First-principles data

Crystal	Space group	measured	Theory	Mean atomic volume [A^3/atom]
Ca<sub>2</sub>MgCu<sub>4</sub>	I4/mcm	-	DFT-PBEsol	20
Hf<sub>2</sub>PtS<sub>2</sub>Te<sub>4</sub>	Cm	-	rev-vdW-DF2	27
PdSe<sub>2</sub>	Pa-3	PdSe2 (Pbca): volume 21.20 Å³/atom (diffraction)	MACE-MPA-0 (machine-learned potential)	20
BaLaPd<sub>2</sub>P<sub>2</sub>	C2/m	-	DFT-PBEsol	22
Ca<sub>6</sub>S<sub>5</sub>	C2/m	-	DFT-HSE06	25
MnFe<sub>3</sub>CoPd<sub>2</sub>Ni	C2/m	-	DFT-PBEsol	12
ordered GaSb<sub>0.5</sub>As<sub>0.5</sub>	Cmmm	-	DFT-r2SCAN	27
BaSrRhO<sub>3</sub>	C2/m	-	DFT-r2SCAN	16